Calculated properties

Ti4NbN4 (No. 87); GGA-PBEsol; bulk modulus 265 GPa
MgMn2GeO6 (No. 146); MACE-MPA-0 (machine-learned potential) (remark: not the ground state); bulk modulus 161 GPa
α-PbO2-type GeO2 (Pbcn); GGA-PBEsol; bulk modulus 240 GPa; vs experimental value: bulk modulus = 256 GPa (powder, diamond-anvil X-ray diffraction)
ScInAl2N4 (No. 156); PET-OMat-S (machine-learned potential); bulk modulus 152 GPa